Simulation summary

C40 VSi₂ (P6₄22) by SCAN -> lattice constant a 4.534 angstrom, unit-cell edge length c 6.311 angstrom [measured: a = 4.6, c = 6.4 Å (hexagonal)]
D023 HfAl₃ by rev-vdW-DF2 -> lattice constant a 3.986 angstrom, unit-cell edge length c 17.138 angstrom [measured: a = 3.99, c = 17.15 Å (X-ray diffraction)]
Re2O7 (P212121) by LDA -> lattice constant a 5.223 angstrom, b lattice parameter 12.036 angstrom, unit-cell edge length c 15.013 angstrom [measured: a = 5.448, b = 12.508, c = 15.196 Å (diffraction, on the paper's own axes)]
sulvanite-type Cu₃NbS₄ by vdW-DF2 -> lattice constant a 5.696 angstrom [measured: a = 5.501 Å (powder XRD)]
Sr₂(VO)₃(SeO₃)₅ (Pnma) by r2SCAN+U -> lattice constant a 16.825 angstrom, b lattice parameter 10.676 angstrom, unit-cell edge length c 9.076 angstrom [measured: a = 16.921, b = 10.644, c = 9.059 Å (293 K, diffraction, on the paper's own axes)]
beta-Ge3N4 (P63/m) by PBEsol -> lattice constant a 8.055 angstrom [measured: a = 8.028, c = 3.077 Å (β)]
LaAuSb2 (P4/nmm) by r2SCAN+D3 -> lattice constant a 4.428 angstrom, unit-cell edge length c 10.586 angstrom [measured: a = 4.436, c = 10.432 Å (diffraction)]
zinc-blende AlP by r2SCAN -> lattice constant a 5.476 angstrom [measured: a = 5.45 Å (300 K)]
YMnO3 (P63cm) by BLYP -> lattice constant a 6.217 angstrom, unit-cell edge length c 11.594 angstrom [measured: a = 6.148, c = 11.44 Å (hexagonal)]
Cs₂ZnGe₃Se₈ (P2₁2₁2₁) by LDA -> lattice constant a 7.428 angstrom, b lattice parameter 11.995 angstrom, unit-cell edge length c 17.331 angstrom [measured: a = 7.576, b = 12.619, c = 17.654 Å (293 K, diffraction, on the paper's own axes)]
6H-perovskite Ba₃ZnSb₂O₉ by PBE+D3 -> lattice constant a 5.873 angstrom, unit-cell edge length c 14.565 angstrom [measured: a = 5.857 Å (6-layer polytype, 295 K, powder X-ray diffraction)]
ferroelectric LiNbO₃ (R3c) by r2SCAN -> lattice constant a 5.136 angstrom [measured: a = 5.147, c = 13.856 Å (trigonal, distorted ilmenite type, single crystal)]
full-Heusler Ni₂TiSn by r2SCAN+rVV10 -> lattice constant a 6.047 angstrom [measured: a = 6.095 Å (full-Heusler cubic, powder)]
orthorhombic CoP by revTPSS -> lattice constant a 5.005 angstrom, b lattice parameter 3.228 angstrom, unit-cell edge length c 5.452 angstrom [measured: a = 5.076, b = 3.281, c = 5.599 Å (diffraction, on the paper's own axes)]
Hf₂Au (I4/mmm) by RPBE -> lattice constant a 3.273 angstrom, unit-cell edge length c 11.843 angstrom [measured: a = 3.231, c = 11.606 Å (X-ray powder diffraction)]
wurtzite-stannite Li₂CdGeS₄ by HSEsol -> lattice constant a 7.687 angstrom, b lattice parameter 6.808 angstrom, unit-cell edge length c 6.344 angstrom [measured: a = 7.737, b = 6.85, c = 6.369 Å (single crystal, 295 K, single-crystal X-ray diffraction, on the paper's own axes)]
ZrW2O8 (P213) by optB88-vdW -> lattice constant a 9.252 angstrom [measured: a = 9.154 Å (cubic)]
ε-FeSi (P2₁3) by BEEF-vdW -> lattice constant a 4.447 angstrom [measured: a = 4.48 Å (fersilicite)]
Cr₂(SO₄)₃ (R-3) by revPBE -> lattice constant a 8.336 angstrom, unit-cell edge length c 22.486 angstrom [measured: a = 8.124, c = 21.944 Å (diffraction)]
Tl₂BiP₂S₇ (C2/c) by rev-vdW-DF2 -> lattice constant a 23.133 angstrom, b lattice parameter 6.705 angstrom, unit-cell edge length c 18.491 angstrom, lattice angle β 120.97 degrees
Fe3Al2Si4 (Cmcm) by PBEsol -> lattice constant a 3.629 angstrom, b lattice parameter 12.101 angstrom, unit-cell edge length c 9.975 angstrom [measured: a = 3.669, b = 12.385, c = 10.147 Å (293 K, diffraction, on the paper's own axes)]
D023 ZrAl3 (I4/mmm) by LAK -> lattice constant a 4.021 angstrom, unit-cell edge length c 17.335 angstrom [measured: a = 4.01, c = 17.29 Å (ZrAl3 type (D0_23))]
rhombohedral S (R-3) by rVV10 -> lattice constant a 10.702 angstrom, unit-cell edge length c 4.221 angstrom [measured: a = 10.818, c = 4.28 Å]
Cu₂MnAl Heusler alloy by MS2 -> lattice constant a 5.873 angstrom [measured: a = 5.9 Å]
Heusler alloy Ru₂TiGe by revPBE+D3 -> lattice constant a 5.987 angstrom [measured: a = 6.034 Å (polycrystal, 300 K, powder X-ray diffraction)]
NaGe3P3 (Pmc21) by MS2 -> lattice constant a 3.604 angstrom, b lattice parameter 8.419 angstrom, unit-cell edge length c 10.368 angstrom [measured: a = 3.628, b = 8.407, c = 10.332 Å (93 K, diffraction, on the paper's own axes)]
Zn2MoO4(SeO3) (P21) by r2SCAN -> lattice constant a 5.151 angstrom, b lattice parameter 8.328 angstrom, unit-cell edge length c 7.225 angstrom, lattice angle β 98.64 degrees
beta-Ag₂Te by r2SCAN+rVV10 -> lattice constant a 7.961 angstrom, b lattice parameter 4.444 angstrom, unit-cell edge length c 9.039 angstrom, lattice angle β 122.42 degrees [measured: a = 8.162, b = 4.467, c = 8.973 Å (monoclinic beta phase, P21/c setting, on the paper's own axes)]
K₂Sn₂S₅ (C2/c) by HSEsol -> lattice constant a 11.020 angstrom, b lattice parameter 7.787 angstrom, unit-cell edge length c 11.503 angstrom, lattice angle β 108.19 degrees
1T-TiS₂ (P-3m1) by HSE06+D3 -> lattice constant a 3.357 angstrom, unit-cell edge length c 5.500 angstrom [measured: a = 3.407, c = 5.695 Å (CdI2 type, single crystal, X-ray diffraction)]
Zn₂Mo₃O₈ (P6₃mc) by r2SCANh -> lattice constant a 5.744 angstrom, unit-cell edge length c 9.912 angstrom [measured: a = 5.784, c = 9.9 Å (single crystal, single-crystal X-ray diffraction)]
Cs2CdSn3Se8 (P212121) by rVV10 -> lattice constant a 8.040 angstrom, b lattice parameter 12.669 angstrom, unit-cell edge length c 18.761 angstrom [measured: a = 7.934, b = 12.734, c = 18.539 Å (293 K, diffraction, on the paper's own axes)]